{"formula": "tetragonal PICl6", "sg": "P-421m, #113", "xc": "rev-vdW-DF2", "electron effective mass [m_e]": 2.71}
{"formula": "triclinic C18H12CuS12", "sg": "P-1, #2", "xc": "optB86b-vdW", "remark": "doubtful: it includes the strain energy of another functional's geometry", "formation energy [eV/atom]": 0.05}
{"formula": "rhombohedral CsTmO2 (cesium thulium oxide)", "sg": "R-3m, #166", "xc": "GGA-PBEsol", "density of states within about 0.2 eV of the Fermi level [states/eV per atom]": 1.504, "mean Fermi velocity [10⁵ m/s]": 0.341, "spin polarisation near the Fermi level [%]": -100, "shear modulus (Hill average) [GPa]": 41.30, "Young's modulus (Hill average) [GPa]": 106.5, "elastic constant C11 [GPa]": 165.1}
{"formula": "CuAlSSe", "sg": "I212121", "case": "+1% biaxial strain in the (010) plane", "xc": "HSE", "lattice constant a [Å]": 5.396, "lattice constant b [Å]": 5.553, "lattice constant c [Å]": 10.87, "density [g/cm³]": 4.112, "mean distance to the nearest neighbour [Å]": 2.323, "shortest distance from Cu to its first shell of neighbours [Å]": 2.343}
{"formula": "tetragonal Mg2Cu intermetallic", "sg": "P4/mmm, #123", "xc": "AM05", "density of states within about 0.2 eV of the Fermi level [states/eV per atom]": 0.387, "mean Fermi velocity [10⁵ m/s]": 9.227}
{"formula": "Sb4SSeTe4", "case": "sheet, +1% uniaxial strain along a shortest lattice vector", "xc": "HSE06@PBE", "calculated band gap [eV]": 1.14}
{"formula": "orthorhombic Al2Ni intermetallic", "sg": "Pnma, #62", "xc": "MACE-MPA-0 (machine-learned potential)", "formation energy [eV/atom]": -0.46}
{"formula": "HgMnSeTe", "sg": "P3m1", "xc": "GGA-PBEsol", "magnetic moment [μB/atom]": 1.23}
{"formula": "tetragonal MgCdSe2 (magnesium cadmium selenide)", "sg": "I-42d, #122", "xc": "PET-MAD-S 1.6 (machine-learned potential)", "shear modulus (Hill average) [GPa]": 16.89, "Young's modulus (Hill average) [GPa]": 45.32, "elastic constant C11 [GPa]": 60.55, "elastic constant C12 [GPa]": 41.28, "elastic constant C13 [GPa]": 41.22, "elastic constant C33 [GPa]": 61.22}
{"formula": "orthorhombic V5Rh6Ni intermetallic", "sg": "Immm, #71", "case": "uniaxial [100] strain of -3%", "xc": "r²SCAN", "lattice constant a [Å]": 3.740, "lattice constant b [Å]": 7.234, "lattice constant c [Å]": 11.60, "density [g/cm³]": 9.848, "mean distance to the nearest neighbour [Å]": 2.575, "shortest distance from Ni to its first shell of neighbours [Å]": 2.568}
{"formula": "BeMnO2", "sg": "I-42d", "xc": "HSE", "remark": "not the ground state", "formation energy [eV/atom]": -2.31}
{"formula": "triclinic C12H12Br4CuN2", "sg": "P-1, #2", "case": "under 8 GPa pressure", "xc": "rVV10", "calculated band gap [eV]": 0.00}
{"formula": "Ga7N2P5", "sg": "I-4m2", "case": "+2.25% uniaxial strain along [001]", "xc": "GFN1-xTB (tight binding)", "volume [Å³/atom]": 19.8}
{"formula": "tetragonal FeRh4Zn2Sn intermetallic", "sg": "P4/mmm, #123", "xc": "GGA-PBEsol", "elastic constant C44 [GPa]": 114.3, "Poisson's ratio (Hill average)": 0.312, "longitudinal speed of sound in a polycrystal [km/s]": 5.501, "transverse speed of sound in a polycrystal [km/s]": 2.874, "elastic Debye temperature [K]": 398.4}
{"formula": "tetragonal silver orthothiophosphate", "sg": "I-42m, #121", "case": "-3% isotropic strain within the (001) plane", "xc": "GGA-PBEsol", "volume [Å³/atom]": 20.5, "experiment": "unstrained Ag3PS4 (Pmn21): volume 21.32 Å³/atom (diffraction)"}
{"formula": "GaAl2As3", "sg": "P3m1", "case": "+1.2% biaxial strain in the (0001) plane", "xc": "TPSSh", "calculated smallest direct gap [eV]": 1.744}